{"compound": "HgIn2Te2", "space_group": "P21/m, #11", "system": "(012)-oriented surface", "method": "r²SCAN", "electron work function [eV]": 4.50}
{"compound": "Mg4ZnO5", "space_group": "C2/m, #12", "method": "AFQMC on cohesion (against r2SCAN)", "AFQMC correction to the cohesive energy [eV atom⁻¹]": -0.06}
{"compound": "GdGaO3", "space_group": "Pnma", "method": "r2SCAN, quasi-harmonic to first order", "direction-averaged linear expansion coefficient αL(300 K) computed with the r2SCAN functional [10⁻⁶/K]": 8.1, "average linear thermal expansion coefficient from 300 to 1000 K calculated with r2SCAN [10⁻⁶/K]": 9.5, "Grüneisen γ (300 K, r²SCAN)": 1.59, "(∂P/∂T)_V at 300 K (r2SCAN) [MPa/K]": 4.64}
{"compound": "V2SiO4", "space_group": "Fd-3m, #227", "method": "r2SCAN+U", "E_f [eV atom⁻¹]": -2.61}
{"compound": "AgCu2PS4", "space_group": "Pmn21, #31", "system": "(010)-oriented surface", "method": "r²SCAN", "valence band maximum below the vacuum level [eV]": 5.34}
{"compound": "Co2V2O7", "space_group": "P21/c, #14", "method": "r2SCAN+U", "V/N [Å³ per atom]": 11.7, "experimental value": "volume 11.71 Å³/atom (diffraction)"}
{"compound": "Na3BiO4", "space_group": "P2/c", "system": "(011) surface", "method": "r²SCAN", "surface energy per unit area [J/m2]": 0.68}
{"compound": "FeIr4", "space_group": "I4/m, #87", "system": "compare: elements", "method": "BEEF-vdW", "BEEF-vdW formation energy [eV atom⁻¹]": -0.060, "formation energy uncertainty from the BEEF-vdW ensemble [eV atom⁻¹]": 0.028}
{"compound": "wurtzite-derived Mg2SbN3", "method": "r²SCAN", "magnetization M [μB per atom]": 0.00}
{"compound": "γ-Mg2GeO4", "method": "r2SCANh", "calculated direct band gap [eV]": 5.15, "ρ_calc [g/cm3]": 4.42, "formation energy with respect to competing phases [meV/atom]": -20, "experimental value": "density 4.38 g/cm³ (spinel); Mg2GeO4 (spinel, Fd-3m): optical gap 5.1 eV (film, spectroscopic ellipsometry)"}
{"compound": "MgZrO3", "space_group": "R3c, #161", "method": "the RPA on formation and cohesion (on r2SCAN's orbitals)", "cohesive energy E_coh from ACFDT-RPA [eV atom⁻¹]": 6.32}
{"compound": "spinel MgCo2O4", "system": "(210)-oriented surface, without spin polarization", "method": "r²SCAN", "remark": "may be polar", "surface energy per unit area [J/m2]": 2.39}
{"compound": "FeV2O6", "space_group": "C2/c", "method": "r2SCAN+U", "ρ_calc [g/cm3]": 3.43, "formation energy with respect to competing phases [meV/atom]": 15}
{"compound": "SrLa2Sc2O7", "space_group": "P42/mnm", "method": "HSE", "V/N [Å³ per atom]": 14.2}
{"compound": "L12 TiCo3", "system": "(111)-oriented surface", "method": "r²SCAN", "electron work function [eV]": 4.93}
{"compound": "BaNb7O9", "space_group": "P4/mmm", "method": "r²SCAN", "rigidity modulus [GPa]": 131, "Young's modulus E [GPa]": 328}